Simulation summary

Within HSE06, Si₂GeO₆ (C2) is found to have a theoretical band gap of 6.70 eV. the zirconium ruthenium nitride ZrRuN₂ (P4/mmm) was studied in PW91, where its density of states within about 0.2 eV of the Fermi level equals 0.719 states/eV per atom, its mean Fermi velocity equals 3.252 10⁵ m/s, its spin polarisation near the Fermi level equals -29.83 % and its largest spin moment on one atom equals 0.404 μB. Within GGA-PBEsol, ReO3-type tungstia (+0.5% biaxial strain in the (001) plane) (remark: doubtful) is found to have a lowest optical phonon at the zone centre (negative if imaginary) of -321.4 cm⁻¹. Within HSEsol, the hafnium titanium selenide Hf₃TiSe₈ (P-4m2) is found to have a theoretical smallest direct gap of 0.701 eV. Within GGA-PBEsol, intermetallic Y₂PtPdBi₂ (R3m) is found to have a formation energy of -1.02 eV per atom. Within HSE06, an ultrathin sheet of molybdenum tin sulfide MoSnS₄ (on the lattice of ZrSnS4) (remark: doubtful: this k-mesh is coarse for a metal) is found to have a work function of 6.05 eV. the platinum palladium silicide Pt₃PdSi₂ (Amm2) was studied in GGA-PBEsol, where its formation energy equals -0.72 eV per atom. SnGeS₂ (Cm) (-1.5% biaxial strain in the (001) plane) was studied in MACE-MPA-0 (machine-learned potential), where its volume equals 23.1 Å³ per atom. Within PBEsol+D3(BJ), rutile MgF2 (P42/mnm) (at 5 GPa) is found to have a theoretical smallest direct gap of 7.279 eV. Measurements on MgF2 (P42/mnm) at ambient pressure find a band gap of 12.0 eV. Si2GeSn (P3m1) (-3% biaxial strain in the (0001) plane) was studied in LDA, where its theoretical band gap equals 0.00 eV. Ba₃S₂Se (P-6m2) was studied in SCAN (remark: without LO-TO splitting), where its highest zone-center phonon equals 234 cm⁻¹. the tungsten vanadium nitride W₄VN₅ (I4/m) (at 3 GPa) was studied in BLYP, where its spin polarisation near the Fermi level equals 56.02 %. In4P3As (Cm) was studied in GGA-PBEsol, where its volume equals 26.1 Å³ per atom. Within PBEsol+U, the rubidium gold copper oxide Rb₂AuCuO₄ (Amm2) (remark: doubtful) is found to have a hole mass (harmonic mean over directions) of 2.076 m_e. Within rev-vdW-DF2, gallium monophosphide (Fmm2) is found to have a lowest optical phonon at the zone centre (negative if imaginary) of -155.9 cm⁻¹. PtCoGeSi (Pmc2₁) was studied in GGA-PBE, where its volume equals 14.3 Å³ per atom. Within PET-OMat-S (machine-learned potential), the molybdenum chromium silicide MoCr₂Si₆ (C222) is found to have a formation energy of -0.35 eV per atom. the tin aluminum tantalum oxide Sn₂AlTaO₆ (P4/mmm) was studied in GGA-PBE, where its hole mass (harmonic mean over directions) equals 0.376 m_e. Within GGA-PBE, intermetallic W₃Ru₂Al₃ (Pmm2) (on the lattice of Ti3Ru2Al3) is found to have a theoretical band gap of 0.00 eV. Within optB88-vdW, B2 HfRu is found to have a formation energy of -0.86 eV per atom. In the lab, it shows a formation enthalpy of -183.6 kJ/mol (calorimetry). An ultrathin sheet of vanadium tin selenide VSnSe₄ (+2% uniaxial strain along a shortest lattice vector) was studied in GGA-PBEsol, where its magnetic moment equals 0.13 μB per atom. Within PET-OMat-S (machine-learned potential), Li2FeO3 (Cmc21) (-2% biaxial strain in the (100) plane) (remark: doubtful) is found to have a volume of 11.0 Å³ per atom. Ge₈SSe₇ (Cm) (+2.4% biaxial strain in the (001) plane) was studied in rev-vdW-DF2, where its electron effective mass equals 0.27 electron masses. Within PBE+U, the gadolinium palladium phosphide GdPd₉P₅ (P6₃/mmc) is found to have a lattice constant a of 6.950 Å and a lattice constant c of 12.18 Å.